Computed values

orthorhombic PbSrGeO₄ (P2₁2₁2₁), nitrogen replacing oxygen (site 1 of 4), 1 out of 16 by PBE+D3 -> ΔE_sub 4.6 eV
tetragonal SrLi₄N₂ (I4₁/amd) by SCAN (remark: doubtful: it includes the strain energy of another functional's geometry) -> E_f -0.6 eV atom⁻¹
tetragonal PtRb₂Cl₄ (P4/mmm) by DFT (PBEsol) -> lattice constant a 7.097 angstrom, cell parameter along the c axis 4.386 angstrom, ρ 3.817 g/cm^3, mean NN distance 2.594 angstrom, average distance d_avg from Pt to the 4 nearest atoms 2.296 angstrom
hexagonal GaCo₃HfTa (P6̄m2) by MACE-MPA-0 (machine-learned potential) -> E_f -0.4 eV atom⁻¹
rhombohedral TiLuB₂O₆ (R3̄) by SevenNet-l3i5 (machine-learned potential) -> Hill shear modulus 61.15 GPa, isotropic Young's modulus in the Voigt–Reuss–Hill (VRH) scheme 162.7 GPa, Γ-point frequency of the computational cell's topmost phonon branch 1152 cm-1, LuBO₃–TiBO₃ mixing energy (R3̄c endmembers as reference) 6.694 meV atom⁻¹
orthorhombic HgAg₂Sr (Cmcm), (001) surface plane, film thickness 15.1 Å by DFT (PBE) -> mean NN distance 2.963 angstrom, film thickness (nucleus to nucleus) 13.81 angstrom, smallest interatomic separation 2.763 angstrom
Cu2InAlO4 (P-3m1), neutral In-on-Al antisite, 32-atom cell, from the pure elements by DFT (PBEsol) -> formation energy E_f 3.4 eV
rhombohedral HfSiC₂ (R3m) by DFT (PBEsol) -> mean atomic volume 13 Å³ per atom
RbKBi4 (I-4m2) by PET-MAD-S 1.6 (machine-learned potential) (remark: doubtful) -> KBi₂–RbBi₂ mixing energy (Fd3̄m endmembers as reference) 1.789 meV atom⁻¹
rhombohedral AlCo (R3̄m), (101̄0) surface plane, film thickness 5.4 Å by revPBE -> net spin moment 0.4 μB/atom
tetragonal Al₄CuPt (I422), (100) surface plane, film thickness 6.0 Å by DFT-LDA (remark: doubtful) -> N(E) within ~0.2 eV of E_F 0.431 states/eV per atom
Nb5S8 (C2/m), sheet, 2 layers by DFT-LDA -> N(E) within ~0.2 eV of E_F 0.338 states/eV per atom
rhombohedral ZnMgO₂ (R3̄m) by PBE+D3 -> theoretical band gap 2.3 eV; vs experiment: ZnMgO2 (alloy, P63mc): band gap 4.5 eV (film)
WSeTe, neutral selenium-on-tellurium antisite in a sheet, +1.2% in-plane biaxial strain, 36-atom supercell by HSE06@PBE (remark: doubtful) -> E_vac − E_CBM 3.6 eV
orthorhombic NbAlO₄ (Pbcn), (010) surface plane, film thickness 5.6 Å by HSE06 hybrid DFT -> E_vac − E_CBM 3.1 eV
GeS, neutral sulfur-on-germanium antisite in a sheet, 32-atom supercell, S-rich conditions by r2SCAN meta-GGA -> formation energy E_f 1.2 eV
rutile WO2 (P42/mnm) by revPBE -> theoretical band gap 0.0 eV
Cs2CdClF3 (Immm) by DFT (PBE) -> mean nearest-neighbor distance d_NN(F) 2.286 angstrom
monoclinic CoIrSi₂ (P2₁) by MACE-MPA-0 (machine-learned potential) -> lowest ω_opt(Γ) (< 0 if imaginary) 94.13 cm-1
monoclinic BiYCd₂O₄Br₂ (Pm) by DFT (PBEsol) -> theoretical maximum gap around the Fermi energy 2.802 eV, theoretical energy separation between the highest filled and lowest empty states 2.802 eV
NbFeSb (F-43m), (110) surface, 8.4 Å film by r2SCAN meta-GGA (remark: doubtful) -> E_vac − E_F 4.2 eV
rhombohedral Ga₇As₄Sb₃ (R3), selenium replacing arsenic (site 2 of 2), 1 out of 8 by MACE-MPA-0 (machine-learned potential) -> ΔE_sub -0.1 eV
BiSbSeTe2 (R3m) by PET-OMat-S+D3(BJ) (machine-learned potential) -> mean atomic volume 31 Å³ per atom
orthorhombic Ti₃SrBa₂O₉ (Pmm2), neutral vacancy on the titanium sublattice (site 2 of 2), 30-atom host supercell by DFT-LDA (remark: doubtful: the moment doesn't fit the electron count, so bands are partly filled on this k-mesh) -> total spin moment m_s of the cell 3.826 μB, largest local spin magnetic moment μ_spin 0.565 μB
half-Heusler BiNiY (F4̄3m), neutral nickel-on-yttrium antisite, 24 atoms per supercell, pure elements as reference by PET-OMat-S (machine-learned potential) -> formation energy E_f 3.8 eV
Ag (Fm-3m), Au substituting for Ag, 12.5% Au by MS2 (remark: doubtful: the k-mesh, or the interpolation on it, may be too coarse) -> N(E) within ~0.4 eV of E_F 0.283 states/eV per atom
Pd3IrCo6 (Pm) by DFT (PBEsol) -> average distance d_avg from Ir to the 12 nearest atoms 2.600 angstrom, average distance d_avg from Pd to the 12 nearest atoms 2.616 angstrom
trigonal Sn₂CuAu (P312), (112̄0) surface plane, film thickness 3.7 Å by r2SCAN meta-GGA -> N(E) within ~0.2 eV of E_F 0.412 states/eV per atom
WZ GaAs by r2SCAN meta-GGA -> mean atomic volume 23 Å³ per atom; vs experiment: GaAs (F-43m): volume 22.59 Å³/atom (diffraction)
tetragonal InScN₂ (P4/mmm), (110) surface plane, film thickness 4.5 Å by DFT (PBEsol) -> surface energy γ 1.0 J/m^2
anti-CdI2-type Ti₂O by DFT (PBE) -> N(E) within ~0.2 eV of E_F 0.363 states/eV per atom
trigonal MoVN₂ (P3̄m1), neutral vacancy on the vanadium sublattice, 36-atom host supercell by r2SCAN meta-GGA -> N(E) within ~0.4 eV of E_F 0.428 states/eV per atom